{"formula": "trigonal Cs1 F6 Ti1 Tl1", "sg": "#156", "xc": "PBE0", "calculated E_gap [eV]": 6.05}
{"formula": "triclinic As1 Nb1 O4", "sg": "#2", "xc": "HSE06@PBE", "calculated E_gap [eV]": 3.83}
{"formula": "anatase-type tin dioxide", "sg": "#141", "xc": "HSE06", "calculated E_gap [eV]": 2.86, "experiment": "SnO2 (P42/mnm): band gap 3.47 eV (298 K)"}
{"formula": "triclinic ordered YGaAl₀.₅In₀.₅N₃", "sg": "#1", "case": "-0.75% [001] uniaxial strain", "xc": "HSE06@PBE", "calculated E_gap [eV]": 3.55}
{"formula": "monoclinic ordered TlGaS₀.₂₅Se₁.₇₅", "sg": "#6", "case": "+2% isotropic strain within the (001) plane", "xc": "HSE03", "calculated E_gap [eV]": 0.00}
{"formula": "WSSe", "sg": "P-3m1", "case": "+2% uniaxial strain along [11-20]", "xc": "HSE06@PBE", "calculated E_gap [eV]": 1.15, "experiment": "WSSe (P3m1): optical gap 1.9 eV (film, 1 layer, 0 K, photoluminescence)"}
{"formula": "BaSrTi2O6", "sg": "Fm-3m", "case": "+1.5% biaxial strain in the (001) plane", "xc": "PBEsol", "calculated E_gap [eV]": 1.73, "experiment": "Ba0.5Sr0.5TiO3 (alloy, Pm-3m): optical gap 3.05 eV (film, spin-coated at 5500 rpm on Si(100), annealed 850 C, reflectance Tauc plot)"}
{"formula": "rhombohedral Sb1 Sc1 Se2 Te1", "sg": "#160", "case": "+2.25% [11̄00] uniaxial strain", "xc": "PBE+D3(BJ)", "calculated E_gap [eV]": 0.57}
{"formula": "CdI2-type vanadium ditelluride", "case": "in the unit cell of PtTe₂", "xc": "PBE", "calculated E_gap [eV]": 0.00}
{"formula": "51R-silicon carbide", "xc": "r2SCAN+D4", "calculated E_gap [eV]": 2.36, "experiment": "SiC (4H, P63mc): band gap 3.23 eV (indirect)"}
{"formula": "tetragonal Ag1 Al2 Sr1", "sg": "#123", "xc": "PBE+D4", "calculated E_gap [eV]": 0.00}
{"formula": "TiSn3S7Se", "sg": "P3m1", "xc": "PBE", "remark": "doubtful: the gap is so narrow that the bands may be crossed or inverted", "calculated E_gap [eV]": 0.11}